DFT results

[HSE12s] monoclinic RbNaCdO2 (C2/c, #15): calculated smallest direct gap = 2.766 eV, directional harmonic mean hole mass ⟨1/m_h*⟩⁻¹ = 1.554 mₑ
[PET-MAD-S 1.6 (machine-learned potential)] Ta2NbVW2Mo2 (Cmcm): Hill-averaged shear modulus G_H = 66.16 GPa, modulus of elasticity (Hill average) = 176.7 GPa, max. Γ phonon freq. (computed cell) = 233.8 cm⁻¹, TaNbWMo–TaVWMo mixing energy (Cmmm endmembers as reference) = 15.11 meV per atom, polycrystalline Poisson's ratio ν (Hill average) = 0.335, isotropic aggregate V_P = 4.439 km/s
[hybrid DFT (HSE06)] wurtzite gallium phosphide: calculated largest energy gap near the Fermi level = 2.176 eV, calculated occupied-unoccupied gap = 2.176 eV; vs experiment: GaP (P63mc): band gap = 2.19 eV (nanostructure, film, 10 K, photoluminescence excitation)
[DFT (LDA)] trigonal ordered PtS0.8Se1.2 (P3m1, #156) (remark: doubtful: it relaxed to a cell whose proportions differ from the given one's by over 8%): calculated occupied-unoccupied gap = 0.000 eV
[SevenNet-l3i5 (machine-learned potential)] orthorhombic Mg2Zn6SeS3Te4 (Fmm2, #42): formation energy from the elements = -0.7 eV atom⁻¹
[rSCAN] monoclinic LaTl2BiSe4 (P2/m, #10): electron effective mass m* = 0.21 mₑ
[DFT (PBEsol)] trigonal NaTl2CrCl6(10-10) surface (P-3m1, #164), 11.9 Å thick layer: VBM depth below vacuum = 5.7 eV
[DFT (PBEsol)] tetragonal SrBe2N2 (I4/mcm, #140): calculated smallest direct gap = 2.055 eV
[DFT (r2SCAN)] monoclinic Ru2Co3Ni2(0 1 0) surface (Cm, #8), 5.3 Å thick layer: net spin moment = 1.6 Bohr magnetons per atom
[SevenNet-0 (machine-learned potential)] monoclinic Cr2AsPS8 (Cm, #8) (remark: doubtful: it includes the strain energy of another functional's geometry): CrPS4–CrAsS4 mixing energy (C2/m endmembers as reference) = 4.450 meV per atom
[hybrid DFT (HSE06)] tetragonal Au2GaSb(1 1 0) surface (I-42d, #122), 11.2 Å thick layer (remark: doubtful: it includes the strain energy of another functional's geometry): surface formation energy = 0.4 J/m2
[DFT (r2SCAN)] In3GaPSb3 (Cm), (010) surface, 11.1 Å film: electron affinity χ = 4.0 eV
[DFT (r2SCAN)] monoclinic LiBi4Nb3O14 (C2/c, #15), neutral vacant bismuth site (7-fold site), supercell of 44 atoms: net spin magnetisation per cell = 1 μB, largest atomic spin magnetic moment = 0.202 μB
[DFT (r2SCAN)] tetragonal strontium lutetium oxide (SrLu2O4) (I4_1/amd, #141): a-axis length = 6.807 Å, c-axis lattice parameter = 9.650 Å
[hybrid DFT (HSE06)] orthorhombic TaIrSi (Pnma, #62), aluminum dopant on a silicon site, 1 out of 8: substitutional energy = 0.9 eV
[hybrid DFT (HSE06)] hexagonal CaAuAl (P-62m, #189): density of states within about 0.2 eV of the Fermi energy = 0.431 states/eV per atom
[DFT (r2SCAN)] orthorhombic Zn2PN3 (Cmc2_1, #36) (remark: doubtful: it includes the strain energy of another functional's geometry): formation energy from the elements = -0.5 eV atom⁻¹
[DFT (PBEsol)] monoclinic MgCu5(1 0 0) surface (C2/m, #12), 3.9 Å thick layer: density of states within about 0.2 eV of the Fermi energy = 0.325 states/eV per atom
[HSE06+D3(BJ)] orthorhombic NbTe5 (Cmcm, #63), tantalum dopant on a niobium site, 1 out of 6 (remark: doubtful: the cells may differ in a second way, such as a distortion that only some of them made, so their differences needn't come from the stated change): density of states within about 0.4 eV of the Fermi energy = 0.309 states/eV per atom
[DFT (PBEsol)] orthorhombic Nb4Mn3Fe (Pmmm, #47), neutral antisite niobium on the manganese sublattice (site 1 of 2), supercell of 32 atoms: mean radial shift ⟨Δr⟩ of the defect's first neighbours (negative if inward) = 0.043 Å, maximum atomic displacement in the host lattice = 0.046 Å
[DFT (r2SCAN)] chalcopyrite CuBSe2 (I-42d, #122), bismuth dopant on a copper site, 1 out of 10: substitutional energy = 4.4 eV
[PET-MAD-S 1.6 (machine-learned potential)] SrZn2P2 (P-3m1), neutral Zn interstitial, 30-atom cell, from the pure elements: energy of formation = 2.2 eV
[vdW-DF2] Ag2PdSn (P-6m2), Cd substituting for Pd, 1 in 9 (remark: doubtful): density of states within about 0.4 eV of the Fermi energy = 0.463 states/eV per atom
[hybrid DFT (HSE06)] monoclinic TlCu3S2(1 1 0) surface (C2/m, #12), 10.9 Å thick layer: electron affinity χ = 3.6 eV
[vdW-DF3-opt1] tetragonal HfVGe(1 0 0) surface (P4/nmm, #129), 3.7 Å thick layer: density of states within about 0.2 eV of the Fermi energy = 1.267 states/eV per atom
[DFT (r2SCAN)] tetragonal MgY2Al (P4/mmm, #123), neutral vacant aluminum site, 32-atom supercell, elemental reference states: energy of formation = 2.4 eV
[DFT (r2SCAN)] monoclinic MgCdZnS3 (Cm, #8), neutral antisite magnesium on the cadmium sublattice, supercell of 36 atoms: calculated largest energy gap near the Fermi level = 2.672 eV, calculated occupied-unoccupied gap = 2.672 eV
[DFT (PBEsol)] HfTiCu3 (P4/nmm), Sc substituting for Hf, 1 in 8: density of states within about 0.4 eV of the Fermi energy = 0.502 states/eV per atom
[PET-MAD-S 1.6 (machine-learned potential)] hexagonal NbMo2N3 (P6_322, #182): cell volume per atom = 10 Å3/atom
[r2SCAN+D3(BJ)-ATM] rutile VO2 (P42/mnm), (110) surface, 6.4 Å film: electron work function = 5.5 eV; vs experiment: VO2 (P21/c): work function = 4.81 eV
[DFT (LDA)] monoclinic K2PbSeTe (P2_1/m, #11) (remark: doubtful: it includes the strain energy of another functional's geometry): formation energy from the elements = -0.8 eV atom⁻¹
[vdW-DF2] orthorhombic In7As5Sb2 (Immm, #71), neutral vacant antimony site, 28-atom supercell, elemental reference states (remark: doubtful: it includes the strain energy of another functional's geometry): energy of formation = -0.6 eV